SnSi$_2$O$_6$ (C2), -1% axial strain in the [100] direction by MACE-MPA-0 (machine-learned potential) -> volume 15 Å³ per atom
VO2 (P21/c) by PBE -> density of states within about 0.4 eV of the Fermi level 0.420 states/eV per atom, spin polarisation near the Fermi level 96.71 %, largest spin moment on one atom 1.037 μB
SrSb$_2$O$_6$ (strontium metaantimonate) (P$\bar{3}$1m), at the lattice parameters of CaSb$_2$O$_6$ by LDA -> calculated band gap 3.0 eV; vs measured: unstrained SrSb2O6 (P-31m): band gap 5.0 eV (powder, optical)
Sn$_2$ZnCdO$_6$ (R3) by SevenNet-l3i5 (machine-learned potential) -> lowest optical phonon at the zone centre (negative if imaginary) 97.15 cm⁻¹
HfFe$_2$SrO$_6$ (Imm2) by PBEsol (remark: not the ground state) -> density 7.352 g/cm³, mean distance to the nearest neighbour 1.977 Å, lattice constant a 5.438 Å, lattice constant b 7.467 Å, lattice constant c 5.270 Å, mean distance from the Fe site to its 6 nearest neighbours 1.960 Å
marcasite-type ruthenium diphosphide by r2SCAN -> longest distance from Ru to its first shell of neighbours 2.372 Å
VPtS2Se2 (P-3m1), -1.6% biaxial strain in the (0001) plane by PBE+D3(BJ) -> volume 19 Å³ per atom
zinc-blende GaP (F-43m) by WC -> calculated band gap 1.5 eV; vs measured: band gap 2.3 eV (p-type)